{"formula": "orthorhombic MgCd2S3(0 1 0) surface", "sg": "No. 44", "case": "18.4 Å thick layer", "xc": "DFT (PBE)", "theoretical minimum direct energy gap [eV]": 1.913}
{"formula": "rhombohedral SnSi4C3Ge2(11-20) surface", "sg": "No. 160", "case": "3.5 Å thick layer", "xc": "WC", "VBM depth below vacuum [eV]": 4.61}
{"formula": "trigonal Ga3AsSb2", "sg": "No. 156", "case": "neutral As vacancy (V_As), relative to the pure elements, supercell of 24 atoms", "xc": "DFT (PBE)", "formation energy [eV]": 2.40}
{"formula": "monoclinic Si5C4Ge", "sg": "No. 8", "case": "neutral H interstitial (H_i), 30-atom supercell", "xc": "DFT (PBE)", "N(E) within ~0.4 eV of E_F [states/eV per atom]": 0.069}
{"formula": "α-Bi2Pd", "sg": "C2/m", "case": "(010) surface, 4.3 Å film", "xc": "DFT (PBE)", "N(E) within ~0.2 eV of E_F [states/eV per atom]": 0.572}
{"formula": "WMo2S6", "case": "2D sheet", "xc": "HSE06@PBE", "theoretical largest energy gap near the Fermi level [eV]": 2.342, "theoretical HOMO-LUMO gap [eV]": 2.342}
{"formula": "α-dicobalt silicide", "expt.": "volume = 10.89 Å³/atom (diffraction)", "xc": "CHGNet 0.3.0 (machine-learned potential)", "volume [Å³ per atom]": 10.8}
{"formula": "rhombohedral Al4As3Sb", "sg": "No. 160", "case": "C substitutional on As (C_As) (site 2 of 3), 1 in every 12 substituted", "xc": "DFT (PBE)", "lattice constant a [Å]": 4.058, "unit-cell parameter c [Å]": 40.47, "average distance from the dopant site to its 4 nearest neighbors [Å]": 2.053, "atomic volume change ΔΩ/Ω_0 [%]": -4.418}
{"formula": "rhombohedral Sc2InGaO6", "sg": "No. 146", "xc": "DFT (PBEsol)", "electron effective mass [m0]": 0.43}
{"formula": "wurtzite cadmium telluride(11-20) surface", "sg": "No. 186", "case": "11.5 Å thick layer", "expt.": "CdTe (P63mc): band gap = 1.47 eV (film, UV-Vis absorption)", "xc": "HSE06@PBE", "theoretical minimum direct energy gap [eV]": 2.196}
{"formula": "rhombohedral Ga4PAs3", "sg": "No. 160", "expt.": "Ga4PAs3 (alloy, F-43m): band gap = 1.72 eV (film, photoluminescence)", "xc": "DFT (PBEsol)", "theoretical band-gap energy [eV]": 0.47}
{"formula": "hexagonal HfTiN2", "sg": "No. 187", "case": "W substitutional on Ti (W_Ti), 1 in every 9 substituted", "xc": "optB88-vdW", "remark": "doubtful: it includes the strain energy of another functional's geometry", "substitutional energy [eV]": 2.98}
{"formula": "hexagonal Ta2AsP", "sg": "No. 187", "case": "neutral P vacancy (V_P), relative to the pure elements, supercell of 36 atoms", "xc": "MACE-MPA-0 (machine-learned potential)", "formation energy [eV]": 3.72}
{"formula": "orthorhombic TiTaGe2Si2", "sg": "No. 22", "xc": "PET-OMat-S (machine-learned potential)", "bulk elastic modulus [GPa]": 143}
{"formula": "tetragonal SrCu2Sb2(1 0 0) surface", "sg": "No. 129", "case": "11.5 Å thick layer", "xc": "PET-OMat-S (machine-learned potential)", "surface energy γ [J/m²]": 0.52}
{"formula": "CsCl-type SiCo(1 1 0) surface", "sg": "No. 221", "case": "13.8 Å thick layer", "xc": "DFT (PBEsol)", "theoretical band-gap energy [eV]": 0.00}
{"formula": "rhombohedral TaSeS", "sg": "No. 160", "case": "2D sheet, 1 monolayer", "xc": "DFT (LDA)", "N(E) within ~0.2 eV of E_F [states/eV per atom]": 0.812}
{"formula": "Fe2AsI", "case": "sheet", "xc": "HSE03", "largest local magnetic moment (spin contribution) [μB]": 3.195}
{"formula": "orthorhombic WMoSe4", "sg": "No. 51", "case": "2D sheet, number of layers: 3", "expt.": "Mo0.5W0.5Se2 (monolayer, P63/mmc): optical gap = 1.57 eV (monolayer, 300 K, photoluminescence)", "xc": "HSEsol", "theoretical band-gap energy [eV]": 1.46}
{"formula": "tetragonal Ba2TiSnO6", "sg": "No. 99", "xc": "MACE-MPA-0 (machine-learned potential)", "formation enthalpy [eV per atom]": -2.78}
{"formula": "rock-salt scandium nitride", "case": "neutral C interstitial (C_i), 54-atom supercell", "xc": "DFT (PBE)", "maximum atomic displacement in the host lattice [Å]": 0.593}
{"formula": "trigonal TaSiC2", "sg": "No. 156", "xc": "PET-OMAD-S (machine-learned potential)", "remark": "without LO-TO splitting", "ω_max(Γ) [1/cm]": 806}
{"formula": "CdAs2O6", "sg": "P-31m", "case": "(11-20) surface, 9.8 Å film", "xc": "DFT (PBE)", "remark": "doubtful: it includes the strain energy of another functional's geometry", "surface energy γ [J/m²]": 0.95}
{"formula": "rutile-type osmium dioxide(1 0 0) surface", "case": "8.9 Å thick layer", "xc": "MACE-MPA-0 (machine-learned potential)", "surface energy γ [J/m²]": 1.74}
{"formula": "orthorhombic SrCaGe(0 0 1) surface", "sg": "No. 62", "case": "4.6 Å thick layer", "xc": "PBEsol+D3(BJ)", "theoretical band-gap energy [eV]": 0.56}
{"formula": "orthorhombic V2NbTa2C5(0 1 0) surface", "sg": "No. 71", "case": "4.4 Å thick layer", "xc": "rev-vdW-DF2", "work function [eV]": 3.90}
{"formula": "MoTe2", "case": "sheet", "xc": "rSCAN", "work function [eV]": 4.64}
{"formula": "monoclinic MnFeB8(1 1 0) surface", "sg": "No. 10", "case": "10.0 Å thick layer", "xc": "DFT (PBE)", "remark": "doubtful", "surface energy γ [J/m²]": 1.71}
{"formula": "orthorhombic HfZr3CN3", "sg": "No. 47", "case": "Ti substitutional on Hf (Ti_Hf), 1 in every 4 substituted", "xc": "DFT (PBEsol)", "substitutional energy [eV]": 0.51}
{"formula": "zinc oxide (ZnO)", "case": "(10-10) surface plane, 5.7 Å thick layer", "xc": "Tersoff (force field)", "surface energy γ [J/m²]": 0.59}
{"formula": "orthorhombic AuCuSn2(0 1 0) surface", "sg": "No. 44", "case": "10.5 Å thick layer", "xc": "PET-MAD-S 1.6 (machine-learned potential)", "surface energy γ [J/m²]": 1.05}
{"formula": "L11 NiCu(10-10) surface", "case": "5.7 Å thick layer", "xc": "DFT (r2SCAN)", "remark": "doubtful: it includes the strain energy of another functional's geometry", "surface energy γ [J/m²]": 2.15}